## Ge2 Pt3 Rh1 in Pmc2₁
DFT-r2SCAN results
absorption cross section per unit volume of a small sphere in water from 400 to 700 nm: 13 μm²/μm³
absorption cross section per unit volume of a small sphere in water from 700 to 1350 nm: 4.4 μm²/μm³

## Al2 Mg1 Pd2 Zr1 in P3̄m1
DFT-r2SCAN results
ε2 at 0.5 eV excluding the intraband (Drude) term: 75
ε2 at 0.75 eV excluding the intraband (Drude) term: 29
ε2 at 1 eV excluding the intraband (Drude) term: 16
ε2 at 1.25 eV excluding the intraband (Drude) term: 16
ε2 at 1.5 eV excluding the intraband (Drude) term: 17
ε2 at 2 eV excluding the intraband (Drude) term: 14

## La1 Pt2 Sr1 in Amm2
DFT-r2SCAN results
worst-axis ρ0λ: 21.1 ×10⁻¹⁶ Ω m²

## As1 H1 Mg2 in P2₁/m
DFT-HSE06 results
computed band gap: 2.57 eV

## N1 Sn1 Sr3 in Cmmm
r2SCAN+rVV10 results
mean Bader effective charge QB of Sr: 1.31 e
mean Bader effective charge QB of Sn: -1.91 e
mean Bader effective charge QB of N: -2.02 e

## C₂₆H₂₂CuN₈O₁₂ in P1̄
r2SCAN+rVV10 results
m*h (5° off [101]): 13 m0
hole effective mass mh* at 5° from the b* axis: 47 m0

## titanium(III) phosphate (TiPO₄) in Pnma
r2SCAN+U results
total magnetic moment per atom: 0.17 μB per atom

## K3 Lu1 O9 Si3 in Pmn2₁
DFT-r2SCAN results
cell volume per atom: 15.9 Å³ per atom
experiment: volume = 16.55 Å³/atom (diffraction)